Simulation summary

Task: estimate the r²SCAN+D3(BJ) result for C9H5N (P-1) (+1.5% biaxial strain in the (010) plane).
Answer: cell parameter a 3.816 Å, b lattice parameter 8.786 Å, lattice parameter c 10.31 Å, ρ_calc 1.269 g/cm³, average distance from each atom to its closest neighbor 1.147 Å and shortest center-to-vertex distance in the H coordination polyhedron 1.079 Å

Experiment gives unstrained In7Te10 (R32) a = 14.873, c = 18.91 Å (diffraction).
Task: estimate the r2SCAN meta-GGA result for In7Te10 (R32) (-0.75% biaxial strain in the (0001) plane).
Answer: cell parameter a 15.15 Å, lattice parameter c 19.27 Å, ρ_calc 5.406 g/cm³, average distance from each atom to its closest neighbor 2.788 Å, shortest center-to-vertex distance in the Te coordination polyhedron 2.745 Å and distance from tellurium to the furthest atom in its first coordination sphere 2.870 Å

Task: estimate the GGA-PBEsol result for CoNi₂ (P3̄m1).
Answer: cell parameter a 2.447 Å, lattice parameter c 6.008 Å, ρ_calc 9.400 g/cm³ and average distance from each atom to its closest neighbor 2.440 Å

Q: What does HSE06 hybrid DFT give for IrSbP (P2₁/c) (+1.6% (001) biaxial strain)?
A: The cell parameter a is 6.301 Å, the b lattice parameter is 6.260 Å, the lattice parameter c is 6.206 Å, the ρ_calc is 10.18 g/cm³, the average distance from each atom to its closest neighbor is 2.428 Å and the shortest center-to-vertex distance in the Ir coordination polyhedron is 2.360 Å.

Task: estimate the r2SCAN meta-GGA result for In₂Ga₄AlSb₇ (R3m).
Answer: cell parameter a 4.430 Å, lattice parameter c 76.00 Å, ρ_calc 5.353 g/cm³ and average distance from each atom to its closest neighbor 2.681 Å

Q: What does r2SCAN meta-GGA give for V₂Pt₃ (Immm) (-1.5% (100) biaxial strain)?
A: The cell parameter a is 2.735 Å, the b lattice parameter is 3.768 Å, the lattice parameter c is 13.62 Å, the ρ_calc is 16.26 g/cm³, the average distance from each atom to its closest neighbor is 2.642 Å and the shortest center-to-vertex distance in the Pt coordination polyhedron is 2.638 Å.

Q: What does r2SCAN meta-GGA give for MgHg₃S₂Se₂ (R3m) (-1% (0001) biaxial strain)?
A: The cell parameter a is 4.210 Å, the lattice parameter c is 41.71 Å, the ρ_calc is 6.599 g/cm³, the average distance from each atom to its closest neighbor is 2.555 Å, the shortest center-to-vertex distance in the Hg coordination polyhedron is 2.562 Å and the distance from mercury to the furthest atom in its first coordination sphere is 2.674 Å.

Measurements on Nb3Sb (Pm-3n) find a = 5.26 Å (A15) and a density of 9.126 g/cm³ (β-W).
Q: What does r2SCAN meta-GGA give for Nb3Sb (Pm-3n)?
A: The cell parameter a is 5.278 Å, the ρ_calc is 9.046 g/cm³, the average distance from each atom to its closest neighbor is 2.717 Å, the shortest center-to-vertex distance in the Sb coordination polyhedron is 2.950 Å and the distance from antimony to the furthest atom in its first coordination sphere is 2.950 Å.

Q: What does GGA-PBEsol give for LiLa₂NbO₆ (R3)?
A: The cell parameter a is 5.657 Å, the lattice parameter c is 13.40 Å, the ρ_calc is 6.350 g/cm³ and the average distance from each atom to its closest neighbor is 2.062 Å.

Q: What does GGA-PBEsol give for Mg₂MnN₃ (P1̄) (-2% [001] uniaxial strain)?
A: The cell parameter a is 5.242 Å, the b lattice parameter is 5.322 Å, the lattice parameter c is 5.783 Å, the ρ_calc is 3.455 g/cm³, the average distance from each atom to its closest neighbor is 1.842 Å and the shortest center-to-vertex distance in the N coordination polyhedron is 1.678 Å.

Task: estimate the GGA-PBEsol result for Sr₂FeAsO₆ (I4/m) (AFM stacking of FM (001) layers).
Answer: cell parameter a 5.446 Å, lattice parameter c 7.680 Å, ρ_calc 5.861 g/cm³ and average distance from each atom to its closest neighbor 2.032 Å

Task: estimate the r2SCAN meta-GGA result for TiPtNi₂Si₄ (Pm) (-2% [001] uniaxial strain).
Answer: cell parameter a 5.447 Å, b lattice parameter 3.448 Å, lattice parameter c 5.827 Å, ρ_calc 7.174 g/cm³, average distance from each atom to its closest neighbor 2.340 Å and shortest center-to-vertex distance in the Si coordination polyhedron 2.268 Å

Q: What does r2SCAN meta-GGA give for Co₂CuAl₃ (P4/mmm)?
A: The cell parameter a is 2.825 Å, the lattice parameter c is 8.861 Å, the ρ_calc is 6.162 g/cm³, the average distance from each atom to its closest neighbor is 2.464 Å, the shortest center-to-vertex distance in the Co coordination polyhedron is 2.443 Å and the distance from cobalt to the furthest atom in its first coordination sphere is 2.458 Å.

In experiments on CaVO3 (orthorhombic GdFeO3-type perovskite, Pnma), b = 7.543 Å (four-axes X-ray diffraction, on the paper's own axes). In experiments on CaVO3 (perovskite type, Pnma) at ambient pressure, the density is 4.291 g/cm³ (X-ray cell volume).
Task: estimate the r2SCAN meta-GGA result for orthorhombic CaVO₃ (Pnma) (4 GPa).
Answer: cell parameter a 5.323 Å, b lattice parameter 7.477 Å, lattice parameter c 5.282 Å, ρ_calc 4.393 g/cm³, average distance from each atom to its closest neighbor 1.993 Å and shortest center-to-vertex distance in the Ca coordination polyhedron 2.348 Å

Task: estimate the r2SCAN meta-GGA result for SrMoF₆ (R3̄).
Answer: cell parameter a 6.164 Å, lattice parameter c 15.15 Å, ρ_calc 2.974 g/cm³ and average distance from each atom to its closest neighbor 2.018 Å

Task: estimate the r2SCAN meta-GGA result for Ni₃AgSn₂Sb (Cm) (+1.5% (100) biaxial strain).
Answer: cell parameter a 11.91 Å, b lattice parameter 4.186 Å, lattice parameter c 5.129 Å, ρ_calc 8.737 g/cm³, average distance from each atom to its closest neighbor 2.546 Å and shortest center-to-vertex distance in the Ni coordination polyhedron 2.503 Å